DFT results

crystal; space group; case; theory; remark; result; expt.
Sn2GeSiO8; Cmmm; -0.75% uniaxial strain along [010]; DFT-PBEsol; -; mean atomic volume 10.3 Å³ per atom; -
Ca3 N1 Sb1; Pm-3m, #221; -2% uniaxial strain along [110]; PET-OMat-S (machine-learned potential); -; "strain energy 3.508 meV/atom; uniaxial tensile stress (negative in compression) -2.465 GPa"; -
O6 Si2 Ti1; C2, #5; -; HSE06+D3(BJ)-ATM; -; computed E_g 6.10 eV; -
hcp Al; P6_3/mmc, #194; -; optB88-vdW; without LO-TO splitting; highest Γ-point phonon frequency 266 cm^-1; -
ordered In0.25Ga0.25Al0.5N; P3m1, #156; -; PET-OMAD-S (machine-learned potential); -; mean atomic volume 11.9 Å³ per atom; -
Au1 Pt3; Pm-3m, #221; on the lattice of Ni3Au; WC; -; "DOS near E_F (about ±0.2 eV) 0.784 states/eV per atom; mean magnitude of the group velocity on the Fermi surface 5.180 10⁵ m/s"; -
La1 Nb1 O4; P-4m2, #115; -; DFT-HSE06; -; computed lowest direct band-gap energy E_dir 3.406 eV; La1 Nb1 O4 (C2/c): optical gap 4.35 eV (from a fit that allows for excitons, at an unstated temperature, by diffuse reflectance, on a powder)
Tl; P6_3/mmc, #194; -; SevenNet-l3i5 (machine-learned potential); -; mean atomic volume 31.2 Å³ per atom; volume 28.57 Å³/atom (297 K, diffraction)